formula; space group; case; method; remark; result; measured
ZrCrAu8; P4/m; on the lattice of ZrTiAu8; r2SCAN+rVV10; -; net moment 0.36 μB/atom; -
NaSbO2; C2/c; -; LAK; doubtful: it includes the strain energy of another functional's geometry; energy of formation -1.73 eV/atom; -
Fe2Ni3Ag; P4/mmm; -; rev-vdW-DF2; doubtful: it includes the strain energy of another functional's geometry; energy of formation 0.07 eV/atom; -
FeCoNiZnN; Pmmm; -; r2SCAN+rVV10; -; computed band gap 0.00 eV; -
ordered FeSi0.25Ge0.75; Im-3m, cubic; -; vdW-DF2; -; energy of formation 0.25 eV/atom; -
RuSn2; I4/mcm, tetragonal; -; DFT-r2SCAN; -; "lattice constant a 6.381 Å; lattice constant c 5.767 Å; density 9.575 g/cm³; mean distance to the nearest neighbour 2.789 Å"; a = 6.389, c = 5.693 Å (diffraction)
HfTaTi2N4; Pmmm, orthorhombic; -; BLYP; -; density of states within about 0.2 eV of the Fermi level 0.416 states/eV per atom; -
Ca2VO3; Immm, orthorhombic; -1.6% axial strain in the [010] direction; HLE16; -; net moment 0.00 μB/atom; -
Pt7Ni2; P-31m; +1.6% biaxial strain in the (11-20) plane; MEAM (force field); -; "energy relative to the unstrained cell 6.791 meV/atom; mean in-plane stress, positive in tension 4.667 GPa"; -
Tl3ClBr2; P-3m1, trigonal; -; DFT (LDA); without LO-TO splitting; top optical phonon 148 cm-1; -
PdB2O4; C2/c, monoclinic; -; DFT-PBEsol; -; volume 8.7 Å³/atom; PdB2O4 (I-42d): volume = 9.24 Å³/atom (diffraction)
Ba2Cu; P-3m1, trigonal; -; SOGGA; -; lowest optical phonon at the zone centre (negative if imaginary) 55.74 cm⁻¹; -
ScS2; C2/m, monoclinic; -; DFT-r2SCAN; -; volume 19.7 Å³/atom; -
CaLa2Ir; R3m, rhombohedral; under 2 GPa; DFT-r2SCAN; -; volume 35.0 Å³/atom; -
lithium peroxide (LiO); P4_2/mnm, tetragonal; uniaxial ε_[100] = +1.6%, ε_⊥ = 0; DFT-HSE06; -; lowest optical phonon at the zone centre (negative if imaginary) 141.9 cm⁻¹; -
silver cadmium iodide (Ag2CdI4); I-42m, tetragonal; -2.4% (100) biaxial strain; DFT-r2SCAN; -; "lowest optical phonon at the zone centre (negative if imaginary) 28.22 cm⁻¹; mean electronic relative permittivity 4.362; long-wavelength refractive index (mean over directions) 2.088"; -
CdHg2ZnS4; Cm, monoclinic; -1.5% axial strain in the [100] direction; DFT-HSE06; -; volume 24.1 Å³/atom; -
Sr6ZrSe8; Fm-3m; -; PET-OMAD-S (machine-learned potential); -; bulk modulus 42 GPa; -
CaMgAgGa; F-43m, cubic; -; MS0; -; volume 21.4 Å³/atom; -
Ti2Ag2InGa; P-6m2, hexagonal; -; OFR2; doubtful: it includes the strain energy of another functional's geometry; energy of formation -0.09 eV/atom; -
α-bismuth; -; biaxially strained by +1.6% in the (11-20) plane, cell otherwise fixed; mBEEF; -; "density of states within about 0.2 eV of the Fermi level 0.088 states/eV per atom; energy relative to the unstrained cell 3.247 meV/atom; mean in-plane stress, positive in tension 1.189 GPa"; -
barium iron tantalate (Ba2FeTaO6); Fm-3m, cubic; keeping the Ba2AlTaO6 lattice; BLYP; -; "density of states within about 0.2 eV of the Fermi level 0.135 states/eV per atom; spin polarisation near the Fermi level 16.97 %; largest spin moment on one atom 3.979 μB"; -
V3Ge2Sn; P3m1, trigonal; -; mBEEF; doubtful; "density of states within about 0.4 eV of the Fermi level 0.759 states/eV per atom; spin polarisation near the Fermi level 27.44 %; largest spin moment on one atom 2.698 μB"; -
AcLaTl2Se2S2; P2/m, monoclinic; under +1.5% shear between [010] and [100]; r2SCAN-L; -; "energy relative to the unstrained cell 0.512 meV/atom; shear stress 0.369 GPa"; -
AgMnInTe3; P1; -; DFT-r2SCAN; -; largest spin moment on one atom 4.461 μB; -
ZnGaAlS2O2; C2; +2% biaxial strain in the (001) plane; DFT (LDA); -; volume 16.2 Å³/atom; -
rhombohedral tricalcium silicate; -; +0.5% axial strain in the [0001] direction; M06-2X; -; computed band gap 7.08 eV; -
CdZn5S4Se2; P3m1, trigonal; -; DFT-HSE06; -; computed band gap 2.46 eV; -
VW3N4; Amm2; on the lattice of TaW3N4; DFT-r2SCAN; -; computed band gap 0.00 eV; -
Co4Ni2Pt3; C2/m, monoclinic; -; PET-OMat-S (machine-learned potential); -; "shear modulus (Hill average) 98.03 GPa; Young's modulus (Hill average) 254.2 GPa; highest zone-centre vibration of the computed cell 281.4 cm⁻¹; energy of mixing from Ni2Pt and Co2Pt in the P-3m1 structure -6.081 meV/atom; Poisson's ratio (Hill average) 0.297; longitudinal speed of sound in a polycrystal 5.001 km/s"; -
ordered Ga0.4Al0.6N; I4/mmm, tetragonal; under 8 GPa; LAK; -; volume 8.6 Å³/atom; -
SrAgPdSi2; I-4m2; -; SevenNet-l3i5 (machine-learned potential); -; "shear modulus (Hill average) 31.68 GPa; Young's modulus (Hill average) 84.28 GPa; elastic constant C11 120.5 GPa; elastic constant C12 47.25 GPa; elastic constant C13 71.71 GPa; elastic constant C33 129.4 GPa"; -